Computed values

* Ti5V3 in P4/mmm, #123: r2SCAN+SOC volume per atom 15.7 Å^3/atom
* Cs2KRbAu2P2 in Pm: DFT (r2SCAN) volume per atom 32.8 Å^3/atom
* In4BAs4Sb in R3m, #160, at 3 GPa: optPBE-vdW volume per atom 26.7 Å^3/atom
* TiV2CN2 in Cm, #8: HSEsol volume per atom 8.8 Å^3/atom
* In5AlSb6 in P3m1, #156: PET-OMAD-S (machine-learned potential) volume per atom 33.6 Å^3/atom
* Zn2GeSiSb4 in I-42m: hybrid DFT (HSE06) volume per atom 28.1 Å^3/atom
* NiPdZn2As2 in P-4m2, #115, +1.5% uniaxial strain along [100]: hybrid DFT (HSE06) volume per atom 16.2 Å^3/atom
* MgPbSi2Sb4 in I-4: AM05 (remark: doubtful: it relaxed to a cell whose proportions differ from the given one's by over 8%) volume per atom 31.4 Å^3/atom
* VNbMoP3 in R3, #146, +0.8% biaxial strain in the (0001) plane: DFT (r2SCAN) volume per atom 14.8 Å^3/atom
* cubic perovskite SrWO3: DFT (PBEsol) volume per atom 12.4 Å^3/atom
* Cu3TaSe2Te2 in Cmm2, #35: PET-OMAD-S (machine-learned potential) volume per atom 23.6 Å^3/atom
* Pd3Mg in I4/mmm, #139: DFT (r2SCAN) volume per atom 15.2 Å^3/atom
* MoPd3 in Pmmn, #59: hybrid DFT (HSE06) volume per atom 14.7 Å^3/atom
* Mg4PdCu in I422, #97: hybrid DFT (HSE06) volume per atom 18.6 Å^3/atom
* GaAs in Cmc21, #36: r2SCAN+D3(BJ)-ATM volume per atom 22.5 Å^3/atom; vs experiment: GaAs (F-43m): volume = 22.59 Å³/atom (diffraction)
* ordered Ga0.25Al0.75N in P3m1, #156, at 20 GPa: DFT (PBEsol) volume per atom 9.8 Å^3/atom
* Cu2NbAs2 in P-3m1, #164: DFT (r2SCAN) volume per atom 16.3 Å^3/atom
* InGa2Sb3 in I-4m2, at 2 GPa: DFT (r2SCAN) volume per atom 29.8 Å^3/atom
* BaSrPd2Ag in C2, #5: r2SCAN+rVV10 volume per atom 25.1 Å^3/atom
* CdGeAsSb in Cc, #9, -1% biaxial strain in the (100) plane: PET-OMat-S (machine-learned potential) volume per atom 29.1 Å^3/atom
* Ti2RhN in R-3m, #166: BEEF-vdW volume per atom 12.6 Å^3/atom
* ScMoV4 in F-43m, #216: PET-OMAD-S (machine-learned potential) volume per atom 14.6 Å^3/atom
* MgLi2SnTe4 in I-4, #82, at 3 GPa: DFT (PBEsol) volume per atom 29.2 Å^3/atom
* ordered LiInSe1.5Te0.5 in C2, #5: DFT (LDA) volume per atom 26.2 Å^3/atom